wurtzite AlN in P63mc was studied in LDA (remark: without LO-TO splitting), where its highest zone-center phonon frequency equals 730 cm-1. As measured, AlN (F-43m) has a highest zone-centre phonon of 646 cm⁻¹ (film, infrared spectroscopic ellipsometry).

NiW3 in Fm-3m was studied in EAM (force field), where its longitudinal speed of sound in a polycrystal equals 4.842 km/s, its transverse speed of sound in a polycrystal equals 2.640 km/s and its elastic Debye temperature equals 354.7 K.

SrMg3 in P63/mmc (+2.25% biaxial strain in the (0001) plane) was studied in r²SCAN (remark: doubtful), where its energy relative to the unstrained cell equals 3.334 meV/atom.

hcp aluminium in P6$_{3}$/mmc was studied in PBEsol, where its lowest optical phonon at the zone centre (negative if imaginary) equals 141.4 cm⁻¹.

β-zinc pyrovanadate (ε$_{biax}$ = +1% in the (010) plane) was studied in SevenNet-l3i5 (machine-learned potential), where its volume equals 12.8 Å³/atom. In experiments on unstrained Zn2V2O7 (C2/m), the volume is 12.71 Å³/atom (diffraction).

Within HSE06@PBE, alpha-Zr$_{2}$N$_{2}$S (ε$_{biax}$ = -2.4% in the (11$\bar{2}$0) plane) is found to have a calculated smallest direct gap of 2.773 eV.

Within PET-OMat-S (machine-learned potential), trigonal Cs$_{3}$Cl$_{2}$Br in P$\bar{3}$m1 is found to have a formation energy of -2.00 eV/atom.

Within PBEsol, orthorhombic PdAuSn$_{8}$ in C222 is found to have a lowest optical phonon at the zone centre (negative if imaginary) of 39.05 cm⁻¹.

ZrTi2TaSi4 in Pmmm (at 16 GPa) was studied in PBEsol, where its lattice constant a equals 3.554 Å, its lattice constant b equals 4.236 Å, its lattice constant c equals 7.441 Å, its density equals 7.120 g/cm³, its mean distance to the nearest neighbour equals 2.541 Å and its mean distance from the Zr site to its 12 nearest neighbours equals 2.760 Å.

rock salt lead(II) selenide was studied in r²SCAN, where its mean electron effective mass equals 0.15 m_e. In experiments on PbSe (Fm-3m), the electron mass is 0.3 m_e (density-of-states).

Within PBE+D3(BJ), monoclinic InGaN$_{2}$ in Cm (+3.6% [100]/[010] shear strain) is found to have a hole mass (harmonic mean over directions) of 0.144 m_e, an energy relative to the unstrained cell of 3.273 meV/atom and a shear stress of 2.149 GPa.

Within LDA, PdSe2 in P63/mmc is found to have a density of states within about 0.2 eV of the Fermi level of 0.514 states/eV per atom and an energy relative to the Pbca structure of 230.6 meV/atom.